{"formula": "LaYTc2O10", "sg": "P-4m2", "xc": "r2SCAN", "density [g/cm³]": 4.08, "cohesive energy [eV/atom]": 5.77}
{"formula": "cubic FLuO", "sg": "F-43m", "xc": "DD-r2SCANH with spin-orbit coupling", "calculated band gap [eV]": 8.7}
{"formula": "orthorhombic Ga2GeSe", "sg": "Pna21", "xc": "HSE06", "calculated least direct gap [eV]": 1.06, "density [g/cm³]": 5.03, "energy above competing phases [meV/atom]": 10}
{"formula": "C40 Si2Ta", "sg": "P6222", "xc": "r2SCAN", "volume [Å³ per atom]": 14, "measured": "volume = 14.47 Å³/atom (diffraction)"}
{"formula": "1T-NiTe2", "sg": "P-3m1", "xc": "r2SCAN+rVV10", "density [g/cm³]": 7.68, "cohesive energy [eV/atom]": 3.55, "states at Fermi level [per eV per atom]": 0.516, "measured": "density = 7.575 g/cm³ (hexagonal, 300 K)"}
{"formula": "tetragonal PdSc4", "sg": "I4/mmm", "xc": "r2SCAN+rVV10", "plasma frequency along a [eV]": 3.08, "plasma frequency along b [eV]": 3.08, "plasma frequency along c [eV]": 1.15, "highest plasma frequency of any direction [eV]": 3.08}
{"formula": "tetragonal Ag2AlInTe4", "sg": "I-4", "xc": "revTPSS", "magnetic moment [μB per atom]": 0.0}
{"formula": "hexagonal Mn2O8W3", "sg": "P63mc", "xc": "r2SCAN+U", "largest atomic moment [μB]": 4.18, "magnetisation [T]": 0.00, "lead of parallel spins over the best other order [meV per magnetic atom]": -13}
{"formula": "orthorhombic Bi2Li", "sg": "Pnnm", "xc": "r2SCAN", "formation energy [eV per atom]": -0.1}
{"formula": "trigonal Co3Fe8Ni(11-20) surface", "sg": "P-3m1", "xc": "r2SCAN", "surface energy [J/m²]": 2.5}
{"formula": "cubic Gd3OZn(100) surface", "sg": "Pm-3m", "xc": "r2SCAN", "surface energy [J/m²]": 1.0}
{"formula": "MnGe5Te6Se", "sg": "R3m", "xc": "r2SCAN", "density [g/cm³]": 5.91, "energy above competing phases [meV/atom]": 48, "cohesive energy [eV/atom]": 3.13, "states at Fermi level [per eV per atom]": 0.25}
{"formula": "Fe2O4Si spinel", "xc": "r2SCAN+U", "lowest optical vibration [cm⁻¹]": 144}
{"formula": "tetragonal CrNi", "sg": "P4/mmm", "xc": "r2SCAN, at 300 K with vibrations", "volume at 300 K with vibrations by r2SCAN [Å³ per atom]": 11.80}
{"formula": "rhombohedral Al5Co3Fe4IrSi3", "sg": "R3m", "case": "spin-orbit: if heavy", "xc": "the bands' velocities (r2SCAN, with PBEsol's spin-orbit correction)", "plasma energy in r2SCAN, with any correction for spin-orbit coupling [eV]": 3.57}
{"formula": "rhombohedral MgSe6SnZr2", "sg": "R3", "xc": "r2SCAN+rVV10", "formation energy [eV per atom]": -1.2}
{"formula": "tetragonal H3Li2Pd2", "sg": "P4/mmm", "xc": "PBEsol", "volume [Å³ per atom]": 9}
{"formula": "orthorhombic Cu3NiO6Pd2", "sg": "Pmna", "case": "temperature: 300", "xc": "Boltzmann equation in r2SCAN", "mean width of the phonons, as a share of their frequency, at 300 K by the Boltzmann equation in r2SCAN [%]": 0.53, "share of the lattice thermal conductivity that is tunnelling between modes at 300 K by the Boltzmann equation in r2SCAN [%]": 1.07}
{"formula": "tetragonal Ni8Pt", "sg": "I4/mmm", "xc": "PBEsol", "mean spin polarisation of a current that phonons alone scatter [%]": 79, "largest spin polarisation along any direction of a current that phonons alone scatter [%]": 80, "size of the mean spin polarisation of a current that phonons alone scatter [%]": 79, "phonon-limited resistivity at 300 K along the best direction [μΩ cm]": 2.51}
{"formula": "trigonal Be2Ni2P(02-21) surface", "sg": "P-3m1", "case": "no spin", "xc": "r2SCAN", "work function [eV]": 5.0}
{"formula": "tetragonal Be16Mg4S3Se17", "sg": "P-4m2", "xc": "r2SCAN+rVV10", "bulk modulus [GPa]": 76}
{"formula": "orthorhombic Mo3Ta(001) surface", "sg": "Imma", "xc": "r2SCAN", "surface energy [J/m²]": 3.0}
{"formula": "CuGaTeSe", "sg": "Pmm2", "xc": "r2SCAN", "shear modulus [GPa]": 29, "Young's modulus [GPa]": 75}
{"formula": "CoNi2Ga2Ge", "sg": "P212121", "xc": "r2SCAN", "volume [Å³ per atom]": 12}